HSE run on In₂Ti₂O₇ in #227 finished: calculated lowest direct bandgap = 2.28 eV, calculated band-gap energy (incl. SOC) = 2.06 eV, D_calc = 5.96 g/cm^3, energy relative to competing phases = 126 meV atom⁻¹
HSE run on Cd₃BeS₄ in #215 finished: calculated lowest direct bandgap = 2.80 eV, calculated band-gap energy (incl. SOC) = 2.78 eV
HSE run on CdC4N2H10Cl4F6 in C2/c finished: calculated lowest direct bandgap = 5.17 eV
HSE run on Ag₂InGaSe₄ in #82 finished: calculated lowest direct bandgap = 1.16 eV, calculated band-gap energy (incl. SOC) = 1.10 eV; vs experiment: AgGa0.5In0.5Se2 (alloy, I-42d): band gap = 1.4 eV (optical transmission edge)
r2SCAN+D4 run on Nb2IrS7 in C2/m finished: calculated lowest direct bandgap = 0.31 eV
HSE run on YSeS in #71 finished: calculated lowest direct bandgap = 1.64 eV
HSE run on MgCd2ZnSe4 in I-4 finished: calculated lowest direct bandgap = 2.16 eV, D_calc = 4.89 g/cm^3, energy relative to competing phases = 7 meV atom⁻¹
HSE run on Cd₇P₁₀ in #43 finished: calculated lowest direct bandgap = 1.86 eV
HSE run on LaTiSbO₆ in #149 finished: calculated lowest direct bandgap = 4.88 eV, calculated band-gap energy (incl. SOC) = 4.74 eV, D_calc = 5.51 g/cm^3, energy relative to competing phases = -13 meV atom⁻¹
HSE run on Rb₂HfF₆ in #164 finished: calculated lowest direct bandgap = 9.55 eV, calculated band-gap energy (incl. SOC) = 9.53 eV
HSE run on PaTaO₅ in #15 finished: calculated lowest direct bandgap = 4.42 eV
HSE run on Ga6S7 in P21/m finished: calculated lowest direct bandgap = 0.63 eV, calculated band-gap energy (incl. SOC) = 0.63 eV